[at 0 K, r2SCAN] Cs3Tl4Ca2Cl11 (Imm2): maximum rij^S = 17.10 pm/V, max. n³r^S = 82.7 pm/V, maximum ratio of clamped n³r to the dielectric constant in the field direction = 8.24 pm/V
[DFT (r2SCAN)] ZrFeCo (Imma): largest atomic magnetic moment = 2.56 Bohr magnetons, saturation magnetisation μ_0M_s = 0.75 T, absolute DOS spin polarization at EF = 14 %, energy gain of the FM state over the most stable alternative spin configuration = 24 meV per magnetic atom
[hybrid DFT (HSE06)] LiMo2Te4F (P63/mmc, #194): computed VBM–CBM gap = 1.50 eV
[r2SCAN+D4] Li6NHBr2 (Fm-3m, #225): ΔHf = -0.93 eV atom⁻¹
[BEEF-vdW] LaRuP (Pnma, #62): cell volume per atom = 20.9 Å³ per atom
[r2SCAN+U] Li2VO3 (C2/m, #12): mass density = 3.66 g/cm3, E_hull (compound itself excluded from the hull) = 30 meV atom⁻¹
[DFT (r2SCAN)] hexagonal Ti5Si3: r.m.s. velocity on the Fermi surface = 2.88 10⁵ m/s
[r2SCAN+rVV10] LiZnVS4 (I-4, #82): magnetization M = 0.00 Bohr magnetons per atom
[r2SCAN+rVV10] SrAgSb (P63/mmc, #194): ΔHf = -0.87 eV atom⁻¹
[DFT (r2SCAN)] Sr3Rh(CN)3 (P63/m, #176): computed direct band gap = 1.40 eV
[DFT (r2SCAN)] LiBiO2 (C2/c): ΔHf = -1.60 eV atom⁻¹
[r2SCAN+rVV10] Ruddlesden-Popper Rb3Cd2Cl7: magnetization M = 0.00 Bohr magnetons per atom
[DFT (PBEsol)] Pr3Ga5O12 (Ia-3d, #230): ΔHf = -2.52 eV atom⁻¹
[r2SCAN+rVV10, for the best-conducting or the mean polarisation] NaCu2S2 (P-3m1, #164): energy of the lowest-lying plasmon mode for the most conducting or the mean polarization = 1.83 eV
[DFT (r2SCAN)] CaYS2 (I41/amd): ΔHf = -2.34 eV atom⁻¹
[DFT (r2SCAN)] Sc2ON (Pmmn, #59): ΔHf = -2.76 eV atom⁻¹
[r2SCAN, for the best-conducting or the mean polarisation] layered LiTiO2 (R-3m): energy of the lowest-lying plasmon mode for the most conducting or the mean polarization = 2.13 eV
[r2SCAN+rVV10] double perovskite Cs2NaBiCl6: cell volume per atom = 31.2 Å³ per atom; vs experiment: volume = 31.87 Å³/atom (298 K, diffraction)
[HSE06 with spin-orbit coupling] Bi2MgI2 (R-3m, #166): HSE06 band gap including spin–orbit coupling = 0.50 eV, topological bandgap Eg,topo (HSE06) = 0.50 eV
[DFT (r2SCAN)] ScIrSb (Pnma, #62): mass density = 10.25 g/cm3, E_hull (compound itself excluded from the hull) = 87 meV atom⁻¹, cohesive energy = 5.45 eV atom⁻¹, density of states at the Fermi level = 0.42 per eV per atom
[DFT (r2SCAN)] Na3Mg2TaO6 (C2/m, #12): ΔHf = -2.67 eV atom⁻¹
[rev-vdW-DF2] NbO2(OCN) (P21, #4): ΔHf = -1.66 eV atom⁻¹
[DFT (PBEsol)] Ta6AuGa (Pm-3, #200): cell volume per atom = 17.1 Å³ per atom
[hybrid DFT (HSE06)] cubic Sr2Si (Fm-3m, #225) (remark: without LO-TO splitting): highest optical phonon frequency at Γ = 184 1/cm
[r2SCAN+rVV10] PdSeF (P42/mmc, #131): transport spin polarization (negative if minority spins dominate) = 0.0 %, r.m.s. velocity on the Fermi surface = 7.75 10⁵ m/s, ωp,min over all directions = 1.65 eV, ρλ = 17.8 10⁻¹⁶ Ω m², ρλ along the best axis = 6.9 10⁻¹⁶ Ω m², worst-axis ρλ product = 83.0 10⁻¹⁶ Ω m²
[DFT (PBEsol)] RhPt3Al3Si (R3): line resistivity at 8 nm linewidth and 300 K (square cross-section) = 88.9 micro-ohm cm
[hybrid DFT (HSE06)] Bi2ScGaO6 (R3, #146) (remark: without LO-TO splitting): highest optical phonon frequency at Γ = 697 1/cm
[r2SCAN+rVV10] CaPdSb (Pnma, #62): mass density = 6.65 g/cm3, E_hull (compound itself excluded from the hull) = -58 meV atom⁻¹, cohesive energy = 4.17 eV atom⁻¹, density of states at the Fermi level = 0.44 per eV per atom
[DFT (PBEsol)] Ir2TaAl (I4/mmm, #139): computed VBM–CBM gap = 0.00 eV
[r2SCAN+rVV10] RbBiSe2 (R-3m): lowest optical phonon frequency = 52 1/cm, highest Γ-point phonon frequency including LO–TO splitting = 182 1/cm, total bandwidth of hyperbolic dispersion = 77 1/cm
[DFT (PBEsol)] Na2LiF3 (C2/m): mass density = 2.77 g/cm3
[DFT (r2SCAN)] In2Ga4O9 (P63/mcm): DOS effective mass of electrons mde = 0.23 mₑ, effective electron mass mn* in the direction of lowest mass = 0.23 mₑ, electron effective mass in the heaviest direction = 0.24 mₑ, splitting between the lowest and next conduction bands at the conduction band minimum = 2.27 eV, density of states effective mass of holes mdh = 6.13 mₑ, mh* along the lightest direction = 1.36 mₑ